First-principles data

Task: estimate the r2SCAN result for KPd8Se4Br8 in P-4m2.
Answer: bulk modulus 19 GPa

Task: estimate the r2SCAN result for ordered Sn0.5Ge0.5O2 in P21/c.
Answer: formation energy -1.80 eV per atom

Q: What does G0W0 with spin-orbit coupling give for Zn24Se6S17 in Pm?
A: The theoretical band gap is 2.88 eV.

Q: What does r2SCAN give for a (110)-oriented surface of NaLaTa2O7 in P4122?
A: The ionization potential is 6.15 eV.

Q: What does r2SCAN give for potassium tellurate in Pnma?
A: The volume is 19.4 Å³ per atom.
Experimentally, it has a volume of 18.52 Å³/atom (diffraction).

Q: What does r2SCAN give for Y5TaWO12 in C2?
A: The net magnetic moment is 0.00 μB per atom.

Task: estimate the r2SCAN result for V6O7 in R-3.
Answer: mean surface energy of the equilibrium shape 1.45 J/m², share of the equilibrium shape on its main form of face 73 %, flatness of the equilibrium shape 1, elongation of the equilibrium shape 1.09, sphericity of the equilibrium shape 0.87 and formation energy of a 5 nm particle -2.299 eV per atom

Task: estimate the HSEsol result for Mg8Cd8Zn15PtTe32 in P-4.
Answer: theoretical band gap 0.82 eV

Task: estimate the HSE06 result for AgPb2Nb3O10 in Imm2.
Answer: theoretical band gap with spin-orbit coupling 2.52 eV

Q: What does rev-vdW-DF2 give for BaPb2As2 in R-3m?
A: The exfoliation energy is 25.8 meV/Å².

Task: estimate the r2SCAN result for a (10-116)-oriented surface of SrLa2Y5NiBi6S2 in R3m.
Answer: adsorption energy of whole H2 in r2SCAN -0.67 eV

Task: estimate the HSEsol result for hafnium germanate in C2.
Answer: theoretical least direct gap 5.06 eV, theoretical band gap with spin-orbit coupling 5.04 eV, density 8.61 g/cm³ and energy above competing phases 48 meV/atom

Q: What does r2SCAN give for the (101) surface of CsK2Ag2H4I4F5 in P-42m?
A: The surface energy is 0.15 J/m².

Task: estimate the r2SCAN+U result for Li4Fe3Cr3V2O16 in P-1.
Answer: formation energy -2.17 eV per atom

Task: estimate the r2SCAN result for BiHf23O48 in Cm.
Answer: net magnetic moment 0.00 μB per atom

Task: estimate the r2SCAN result for Mg11Zn4TiS16 in Fmm2.
Answer: density 3.27 g/cm³, energy above competing phases 110 meV/atom, cohesive energy 3.79 eV/atom and states at Fermi level 0.11 per eV per atom